Simulation summary

r2SCAN meta-GGA predicts that h-BN [P6$_3$/mmc] (-3% strain applied along the [11-20] axis) has a hole eff. mass (directional harmonic avg.) of 1.001 m₀. PET-OMat-S (machine-learned potential) predicts that monoclinic Fe$_2$Co$_2$Pd$_3$Ni [P2/m] (-1.6% isotropic strain within the (001) plane) has an average volume per atom of 12.5 Å^3/atom. LAK predicts that Ca2AuN [Fm-3m] (at 10 GPa) has a hole eff. mass (directional harmonic avg.) of 0.268 m₀. DFT (PBEsol) gives simple cubic Sb (at 2 GPa) (remark: doubtful) a DOS within ~0.2 eV of E$_F$ of 0.473 states/eV per atom. DFT (PBE) predicts that monoclinic AgAl$_5$ [P2/m] has an average volume per atom of 16.7 Å^3/atom. SCAN predicts that InVP2I2 [P-6m2] has a DOS within ~0.2 eV of E$_F$ of 0.393 states/eV per atom. r2SCAN meta-GGA predicts that beta-CoGa has a formation energy per atom of -0.20 eV/atom. Experimentally, it has a formation enthalpy of -71 kJ/mol (B2). DFT (PBE) predicts that Tm2Ru3Fe12Co2 [R-3m] has a unit-cell parameter a of 8.445 angstrom and a c-axis length of 12.51 angstrom. r2SCAN meta-GGA gives cubic perovskite PbZrO$_3$ a computed band-gap energy of 2.74 eV. HSE06@PBE predicts that tetragonal Ba$_2$AlTaO$_6$ [P4/mmm] (+2% isotropic strain within the (100) plane) has a computed smallest valence-to-conduction band gap at the same k-point of 3.243 eV. PET-MAD-S 1.6 (machine-learned potential) gives hexagonal Ag$_3$In [P-6m2] a formation energy per atom of 0.04 eV/atom. SevenNet-0 (machine-learned potential) gives rhombohedral CuMnTe$_2$ [R-3m] a bulk modulus B$_0$ of 62 GPa. PBE+U gives trigonal CuZnO$_2$ [P3m1] a DOS within ~0.2 eV of E$_F$ of 0.556 states/eV per atom and an average band velocity magnitude at E$_F$ of 2.584 10⁵ m/s. PET-OMAD-S (machine-learned potential) gives MoPt2-type VNi$_2$ (+1% strain applied along the [100] axis) an average volume per atom of 11.0 Å^3/atom. When unstrained VNi2 (Immm) is measured, the volume is 11.57 Å³/atom (diffraction). DFT (PBE) gives monoclinic Ga$_3$AlP$_3$As [Cm] (+1.5% isotropic strain within the (010) plane) an average volume per atom of 22.3 Å^3/atom. PW91 predicts that C15 LaAl$_2$ (remark: without LO-TO splitting) has a top zone-centre optical mode of 310 cm-1. PW91 predicts that tetragonal La$_2$RuAl$_8$ [P4/mmm] has a DOS within ~0.4 eV of E$_F$ of 0.380 states/eV per atom. MS2 gives cubic MoCoSi [F-43m] a DOS within ~0.2 eV of E$_F$ of 1.020 states/eV per atom, an average band velocity magnitude at E$_F$ of 2.105 10⁵ m/s and a maximum spin magnetic moment on a single atom of 0.411 Bohr magnetons. PET-MAD-S 1.6 (machine-learned potential) gives A-type Sc$_2$O$_3$ (+2.4% strain applied along the [11-20] axis) an average volume per atom of 11.1 Å^3/atom. Experimentally, unstrained Sc2O3 (Ia-3) has a volume of 11.96 Å³/atom (diffraction). DFT (PBEsol) gives tetragonal CsRbOs$_4$O$_{12}$ [I-4m2] (-1% isotropic strain within the (001) plane) (remark: doubtful: the cells may differ in a second way, such as a distortion that only some of them made, so their differences needn't come from the stated change) a total energy per atom referenced to zero strain of 1.058 meV per atom. PBE0@PBE gives MgO a computed smallest valence-to-conduction band gap at the same k-point of 7.580 eV. As measured, it has a band gap of 7.8 eV (magnesia). GFN1-xTB (tight binding) predicts that rhombohedral SiGe [R-3m] (+3% isotropic strain within the (10-10) plane) has a total energy per atom referenced to zero strain of 18.12 meV per atom and an average in-plane stress (tensile positive) of 3.974 GPa. DFT (PBE) gives Ba2LaCu3O7 [Pmmm] a unit-cell parameter a of 3.912 angstrom, a b-axis lattice constant of 3.984 angstrom, a c-axis length of 11.92 angstrom, a ρ of 6.399 g cm⁻³, an average nearest-neighbour interatomic distance of 2.129 angstrom and a shortest Cu nearest-neighbour distance of 1.875 angstrom. Measurements on it find a = 3.923, c = 11.782 Å (La-123 structure, X-ray diffraction, on the paper's own axes). r2SCAN meta-GGA gives monoclinic Cd$_2$TeSe [Cm] a computed band-gap energy of 0.93 eV. r2SCAN meta-GGA gives monoclinic PdPtGeSi [Pm] a unit-cell parameter a of 6.114 angstrom, a b-axis lattice constant of 3.604 angstrom, a c-axis length of 11.36 angstrom, a ρ of 10.68 g cm⁻³, an average nearest-neighbour interatomic distance of 2.447 angstrom and a ∠(a, c) of the conventional cell of 90.02 deg. r2SCAN meta-GGA gives tetragonal BaPd$_2$Sb$_2$ [P4/mmm] (under biaxial strain of +2% in the (001) plane, other dimensions fixed) a computed band-gap energy of 0.00 eV. DFT (PBEsol) gives trigonal MgZnSe$_2$ [P3m1] a softest optical mode frequency at q = 0 (negative if unstable) of 49.42 cm-1 and an orientationally averaged electronic relative permittivity ε$_r$,∞ of 5.977. MACE-MPA-0 (machine-learned potential) predicts that Zn2SnSiO6 [R3] has a formation energy per atom of -1.93 eV/atom. DFT (PBE) gives tetragonal PbSnSeTe [P4/mmm] (uniaxial [100] strain of +3%, laterally clamped) an average nearest-neighbour interatomic distance of 3.157 angstrom, a shortest Pb nearest-neighbour distance of 3.157 angstrom and a longest center-to-vertex distance in the Pb coordination polyhedron of 3.210 angstrom. r2SCAN meta-GGA gives chalcopyrite AgGaSe$_2$ (remark: without LO-TO splitting) a top zone-centre optical mode of 241 cm-1. In the lab, it shows a highest zone-centre phonon of 252.1 cm⁻¹ (polarised infrared spectroscopy). SevenNet-l3i5 (machine-learned potential) predicts that tetragonal ZnMnAs [P4/nmm] has a bulk modulus B$_0$ of 90 GPa. PET-OMAD-S+D3(BJ) (machine-learned potential) gives HfSSe [P3m1] (remark: without LO-TO splitting) a top zone-centre optical mode of 309 cm-1.